Simulation summary

PBE+D3 run on Ga₄SnSe₇ (space group Pc) (remark: D3 may have made this false) finished: V/N = 26.4 Å^3/atom [measured: volume = 26.25 Å³/atom (293 K, diffraction)]
revPBE+D3 run on hexagonal MnPtGa (space group P6₃/mmc) finished: m_spin(Mn) = 3.47 μB